- NiPdGeSi(100) surface (Pmn2_1, #31), 3.4 Å thin film: PBEsol density of states within about 0.2 eV of the Fermi level 0.539 states/eV per atom
- ordered Mg0.5Cd0.5SnSi2O6 (C2, #5): PBEsol volume 12.3 Å³ per atom
- ordered Si1.5Ge1.5N4 (C2, #5): LDA (remark: doubtful) hole mass (harmonic mean over directions) 1.392 m_e
- PbAu2Na2Ge(010) surface (Cm, #8), 6.9 Å thin film: PBE surface energy 0.49 J/m²
- ZnWO4 (P2/c), Cl substituting for O (2-fold site), 1 in 16: LDA (remark: doubtful: it includes the strain energy of another functional's geometry) substitution energy 3.68 eV
- SnPb4Se5(11-20) surface (R-3m, #166), 4.3 Å thin film: PBEsol ionization potential 4.66 eV
- SnZrSe4 (C2/m, #12), neutral zirconium vacancy (VZr), 36-atom simulation cell: PBE+D3(BJ) density of states within about 0.4 eV of the Fermi level 0.451 states/eV per atom
- Si3CGe2 (P3m1), (11-20) surface, 7.3 Å film: PBE density of states within about 0.2 eV of the Fermi level 0.228 states/eV per atom
- GaZnNi2, (110) surface slab, thickness of about 8 Å, with substitution of the outermost Ga by Si: LDA density of states within about 0.2 eV of the Fermi level 0.578 states/eV per atom
- bct Si (I4/mmm, #139): PBEsol bulk modulus 83 GPa [experimental value: Si (diamond, Fd-3m): bulk modulus = 99 GPa]
- Si2CGe (P3m1, #156): LAK density of states within about 0.4 eV of the Fermi level 0.180 states/eV per atom
- ZrSiTe (P4/nmm, #129), neutral tellurium self-interstitial (Te_i), 24-atom cell, chemical potentials of the pure elements: PBE (remark: doubtful: it includes the strain energy of another functional's geometry) formation energy 5.08 eV
- ordered Hf0.25Zr0.25Ti0.5O2 (Pmmm, #47): r2SCAN volume 11.6 Å³ per atom
- ordered Hf0.5Zr0.5O2(001) surface (P2_1, #4), 5.2 Å thin film: PBE electron affinity 1.12 eV
- CuNaSe(100) surface (P4/nmm, #129), 10.1 Å thin film: r2SCAN surface energy 0.47 J/m²
- karrooite (MgTi2O5) (Cmcm): rigid-ion Morse (force field) volume 11.7 Å³ per atom [experimental value: volume = 11.37 Å³/atom (diffraction)]
- Heusler SnCo2Ti (Fm-3m, #225): SevenNet-l3i5 (machine-learned potential) volume 14.1 Å³ per atom [experimental value: volume = 13.91 Å³/atom (diffraction)]
- ordered W0.5Mo0.5(100) surface (Cmmm, #65), 9.5 Å thin film: rVV10 (remark: doubtful: it includes the strain energy of another functional's geometry) surface energy 3.87 J/m²
- CrLiS2 (C2/m, #12), neutral chromium vacancy (VCr), 32-atom simulation cell: r2SCAN (remark: doubtful: the moment doesn't fit the electron count, so bands are partly filled on this k-mesh) net spin moment of the cell 0.984 μB, largest spin moment on one atom 2.719 μB
- Al2GeSiO7(010) surface (Cm, #8), 11.8 Å thin film: PBE ionization potential 7.02 eV
- ordered Mg0.5Hg0.5S (R3m, #160), neutral sulfur vacancy (VS) (next to 1 Hg and 3 Mg), 28-atom simulation cell: PBEsol mean outward shift of the defect site's first shell of neighbours -0.202 Å, largest shift of a host atom 1.236 Å
- fluorite-type CoSi2(111) surface (Fm-3m, #225), 15.3 Å thin film: PBEsol work function 5.14 eV [experimental value: CoSi2 (Fm-3m): work function = 4.77 eV (photoemission in ultrahigh vacuum)]
- CoNi (R-3m), (10-10) surface, 3.5 Å film: PBEsol work function 4.79 eV
- wurtzite GaP(11-20) surface, 9.6 Å thin film: PBE ionization potential 5.42 eV [experimental value: GaP (F-43m): ionisation energy = 6.01 eV]
- VWS2Te2 (P3m1, #156), bismuth-for-tellurium substitution (Bi_Te) (next to 3 V), 1 of 8 replaced: LDA (remark: doubtful: it includes the strain energy of another functional's geometry) substitution energy 0.90 eV
- hafnon (HfSiO4), (110) face, 7.0 Å thin film: PBEsol (remark: doubtful: it includes the strain energy of another functional's geometry) surface energy 1.41 J/m²
- Ga5InP5As (P3m1, #156): PBEsol (remark: doubtful: it includes the strain energy of another functional's geometry) formation energy -0.33 eV per atom
- GeCSi2O8 (C2): HSE06@PBE theoretical band gap 6.48 eV
- SnAlMg6 (P-6m2, #187), silver-for-magnesium substitution (AgMg) (site 2 of 2), 1 of 18 replaced: LDA (remark: doubtful: it includes the strain energy of another functional's geometry) substitution energy -0.09 eV
- ordered Hf0.5Ti0.5O2 (P2_12_12, #18), neutral hafnium vacancy (VHf), 24-atom cell, chemical potentials of the pure elements: r2SCAN formation energy 17.53 eV
- ordered Mg0.5Zn0.5F2(100) surface (Cmmm, #65), 13.4 Å thin film: PBE surface energy 0.45 J/m²
- AlCuAg(100) surface (Imm2, #44), 7.6 Å thin film: r2SCAN+rVV10 density of states within about 0.2 eV of the Fermi level 0.243 states/eV per atom